{"formula": "Nb₂HfCN₂", "sg": "C2/c", "xc": "PBEsol", "volume [Å³ per atom]": 11.0}
{"formula": "Ti₆BSi₂", "sg": "P6̄2m", "case": "+1.6% biaxial strain parallel to (0001)", "xc": "PBEsol", "volume [Å³ per atom]": 14.5, "experimental value": "unstrained Ti6BSi2 (P-62m): volume = 14.86 Å³/atom (diffraction)"}
{"formula": "Ga5AlSb6", "sg": "P3m1", "case": "at 4.5 GPa", "xc": "MACE-MPA-0 (machine-learned potential)", "volume [Å³ per atom]": 27.7}
{"formula": "Cd3ZnTe4", "sg": "P-43m", "xc": "SevenNet-0 (machine-learned potential)", "volume [Å³ per atom]": 34.6}
{"formula": "ZnBeSeTe", "sg": "Pmm2", "case": "+1.2% biaxial strain parallel to (100)", "xc": "LDA", "volume [Å³ per atom]": 21.8}
{"formula": "AlIn₇As₈", "sg": "Pmm2", "case": "+3% biaxial strain parallel to (001)", "xc": "WC", "volume [Å³ per atom]": 28.6}
{"formula": "SnSi₂Ge₃", "sg": "P3m1", "case": "uniaxial strain ∥ [11̄00]: +2.4%", "xc": "PBE", "volume [Å³ per atom]": 25.0}
{"formula": "Mo₃WS₇Se", "sg": "P3m1", "xc": "GFN1-xTB (tight binding)", "remark": "doubtful: it relaxed to a cell whose proportions differ from the given one's by over 8%", "volume [Å³ per atom]": 17.8}
{"formula": "Zr₂Sr₂P₃Cl₃", "sg": "Amm2", "xc": "PBE", "volume [Å³ per atom]": 25.1}
{"formula": "Zr₄HfS₁₀", "sg": "R3̄m", "xc": "PBE", "volume [Å³ per atom]": 20.4}
{"formula": "NbP", "sg": "I4₁md", "case": "+2% biaxial strain parallel to (001)", "xc": "MS2", "volume [Å³ per atom]": 16.2}
{"formula": "MgZnO2", "sg": "Pmn21", "xc": "LDA", "volume [Å³ per atom]": 11.3}
{"formula": "fluorite-type Al₂Au", "xc": "PBE+D3(BJ)", "volume [Å³ per atom]": 17.9, "experimental value": "volume = 18.00 Å³/atom (diffraction)"}
{"formula": "GaAlN2", "sg": "P3m1", "xc": "PBEsol", "volume [Å³ per atom]": 10.9}
{"formula": "Zr₃Si₃N₈", "sg": "R3", "xc": "SevenNet-l3i5 (machine-learned potential)", "volume [Å³ per atom]": 11.9}
{"formula": "WC-type NbN", "sg": "P-6m2", "case": "at 6 GPa", "xc": "PET-OMAD-S (machine-learned potential)", "volume [Å³ per atom]": 10.5, "experimental value": "NbN (P-6m2) at ambient pressure: volume = 10.44 Å³/atom (diffraction)"}